Sc₂InN₃ (space group P3̄m1)
functional: HSE06
calculated smallest direct gap: 2.145 eV

cobalt ferrite (space group Fd3̄m)
functional: r2SCAN
net magnetization: 1.86 Bohr magnetons per atom
experimental value: saturation moment per atom 0.524 μB (spinel, 0 K)

B2 TiNi (space group Pm-3m)
functional: PBEsol
electronic density of states near the Fermi level (within about 0.2 eV): 1.365 states/eV per atom
mean magnitude of the group velocity on the Fermi surface: 3.464 10⁵ m/s

wurtzite beryllium selenide
functional: SCAN
total energy per atom referenced to the zinc-blende (B3) structure: 7.62 meV/atom

AuIn₂Bi₂ (space group I4mm)
functional: PBE
remark: doubtful: it includes the strain energy of another functional's geometry
formation enthalpy: 0.02 eV/atom

calcite lutetium orthoborate, constrained to the InBO₃ lattice
functional: PBE
average nearest-neighbor distance: 1.542 Å
average Lu-site bond length (6 nearest neighbors): 2.206 Å

In4Ga2P5As (space group Pm), +1% biaxial strain in the (100) plane
functional: PBE
distance from In to its farthest first-shell neighbor: 2.683 Å
out-of-plane strain ε⊥ for the (100) orientation: -0.990 %

Ho3Ni6Al2 (space group Im-3m)
functional: PBE
volume per atom: 15.9 Å3/atom
experimental value: volume 15.96 Å³/atom (diffraction)